Simulation summary

Q: What does DFT-PBEsol give for HfTa5W6 (Immm, #71)?
A: The elastic Debye temperature θD is 265.6 K.

Task: estimate the DFT (r2SCAN) result for Rh2NiAl (P4/mmm, #123).
Answer: cell length a 4.086 Å and unit-cell parameter c 3.036 Å

Task: estimate the PET-MAD-S 1.6 (machine-learned potential) result for the (010) face of ordered Mg0.2Cd0.8Se0.2Te0.8 (Cm, #8) (6.8 Å thick film).
Answer: specific surface energy 0.3 J/m2

As measured, MnTiO3 (R-3) has a volume of 10.89 Å³/atom (diffraction).
Task: estimate the DFT-PBEsol result for perovskite MnTiO3 (remark: not the ground state).
Answer: V/N 10 Å³ per atom